Calculated properties

rhombohedral B1 Be5 Pd2 [R3m, No. 160] by DFT-r2SCAN -> theoretical energy gap 0.0 eV
hexagonal Ag1 Ba1 Si1 [P6̄m2, No. 187] by r²SCAN+rVV10 -> D_calc 5.48 g/cm^3, formation energy ΔEcp relative to the most competing phases 115 meV/atom, cohesive energy per atom 3.73 eV atom⁻¹, DOS at EF 0.68 per eV per atom
Eu(OH)Cl [P63mc] by DFT-PBE -> D_calc 4.42 g/cm^3, formation energy ΔEcp relative to the most competing phases 33 meV/atom, cohesive energy per atom 4.24 eV atom⁻¹
NaMnF4 [C2/c], double counting: following, kelvin: 600 by PBEsol+DMFT at 600 K -> minimum of the magnetic-ion character at the VBM and at the CBM (DMFT, 0 if gapless or if the gap is set by a wide band) 82 %
triclinic Bi6 Br8 Mg3 Te2 [P1̄, No. 2] by DFT-r2SCAN -> total magnetic moment per atom 0.0 μB per atom
RbMgAu4 [Cmmm] by DFT-r2SCAN -> E_f -0.4 eV atom⁻¹
cubic Hg6 Pm1 Zn1 [Fm3̄m, No. 225] by DFT-r2SCAN (remark: 4f moments left out; the magnetic order is undecided) -> total magnetic moment per atom 0.1 μB per atom
hexagonal I1 S1 Sc1 [P6₃mc, No. 186] by DFT-PBE -> theoretical energy gap 2.2 eV
tetragonal B3 Cu1 S8 Si1 Zn1 [P4̄, No. 81] by DFT-r2SCAN -> total magnetic moment per atom 0.0 μB per atom
cubic Cs1 F6 Ta1 [Fm3̄m, No. 225] by DFT-HSE06 -> volume per atom 30 A^3/atom
tetragonal As2 Cu1 Li1 Mn2 [P4₂22, No. 93] by DFT-r2SCAN -> D_calc 5.38 g/cm^3, cohesive energy per atom 3.37 eV atom⁻¹
monoclinic B1 H4 Li1 O4 [P2, No. 3] by r²SCAN+rVV10 -> volume per atom 7 A^3/atom [observed: B1 H4 Li1 O4 (Pbca): volume = 7.76 Å³/atom (120 K, diffraction)]